Simulation summary

We ran DFT (PBE) on YVCo3C (yttrium vanadium cobalt carbide) (space group P6/mmm) and found that its formation energy is -0.18 eV per atom.
We ran DFT (PBEsol) on GeSi2N4 (space group Pm) (ε_biax = -1% in the (100) plane) and found that its theoretical smallest direct gap is 3.841 eV.
When ordered Cd0.75Zn0.25Te (space group Pm) is calculated with HSE06@PBE, the theoretical band gap is 1.45 eV.
When CrMoN2 (space group R-3m) is calculated with DFT-LDA (remark: not the ground state), the density of states within about 0.2 eV of the Fermi level is 0.711 states/eV per atom, the mean Fermi velocity is 3.442 10⁵ m/s, the spin polarisation near the Fermi level is 38.83 % and the largest spin moment on one atom is 2.299 μB.
When MoSi2 (space group Fm-3m) is calculated with PBE+D2, the density of states at the Fermi level is 0.766 states/eV per atom, the mean Fermi velocity is 4.287 10⁵ m/s and the energy relative to the P6222 structure is 877.5 meV/atom.
We ran DFT (PBE) on MoSiC2 (space group P-4m2) (remark: without LO-TO splitting) and found that its highest zone-center phonon frequency is 701 cm⁻¹.
We ran DFT (PBE) on ordered Pt2Ge0.5Si0.5 (space group P-6m2) and found that its volume is 15.6 Å³ per atom.
We ran DFT (PBEsol) on Mn2AuZn intermetallic (space group P4/mmm) and found that its density of states within about 0.4 eV of the Fermi level is 0.608 states/eV per atom and its largest spin moment on one atom is 3.403 μB.
When ordered Ge1.5Si0.5C (space group P6_3/mmc) is calculated with DFT (PBEsol), the density of states within about 0.4 eV of the Fermi level is 0.273 states/eV per atom.
We ran DFT (PBE) on Ba2BiNbO6 (barium bismuth niobium oxide) (space group P4/mmm) (at 3 GPa) and found that its change in volume is -2.406 %.
When wurtzite AlSb (space group P63mc) (-2.4% biaxial strain in the (0001) plane) is calculated with DFT (PBE), the volume is 29.1 Å³ per atom. As measured, unstrained AlSb (F-43m) has a volume of 28.86 Å³/atom (diffraction).
We ran DFT (PBE) on FeNbS4 (iron niobium sulfide) (space group Cmmm) and found that its density is 4.237 g/cm³, its mean distance to the nearest neighbour is 2.297 Å, its lattice constant a is 7.883 Å, its lattice constant b is 8.118 Å, its lattice constant c is 3.392 Å and its mean distance from the Nb site to its 6 nearest neighbours is 2.445 Å.
When In6As5N (space group P31m) is calculated with DFT-LDA, the lowest optical phonon at the zone centre (negative if imaginary) is 42.92 cm⁻¹.
When ScInO3 (scandium indium oxide) (space group R3c) (ε_biax = -4.5% in the (0001) plane) is calculated with DFT (r2SCAN), the volume is 11.7 Å³ per atom.
We ran MACE-MPA-0+D3(BJ) (machine-learned potential) on CuPt-ordered In0.5Ga0.5P (space group R3m) (ε_biax = -0.75% in the (0001) plane) and found that its lowest optical phonon at the zone centre (negative if imaginary) is 64.92 cm⁻¹.
When nickel is calculated with RPBE, the density of states within about 0.2 eV of the Fermi level is 1.712 states/eV per atom, the mean Fermi velocity is 2.777 10⁵ m/s, the spin polarisation near the Fermi level is -79.18 %, the shear modulus (Hill average) is 90.09 GPa, the Young's modulus (Hill average) is 232.1 GPa and the elastic constant C11 is 256.8 GPa. In the lab, it shows a shear modulus of 80 GPa, a Young's modulus of 205 GPa (fcc, polycrystal) and a C11 of 250 GPa (rounded values).